Calculated properties

MACE-MPA-0 (machine-learned potential) gives RhNiZn2 (space group P4/mmm, No. 123) a volume of 13.1 Å^3/atom. PET-OMat-S (machine-learned potential) gives LuOF (space group P21/c) a volume of 13.3 Å^3/atom. r²SCAN+D3(BJ) predicts that CuC2NH2Br (space group P-1, No. 2) (ε_biax = -2.4% in the (010) plane) has a volume of 13.1 Å^3/atom. Experiment gives unstrained CuC2NH2Br (P-1) a volume of 13.89 Å³/atom (120 K, diffraction). optPBE-vdW predicts that Tl2ICl (space group Pm) has a volume of 38.1 Å^3/atom.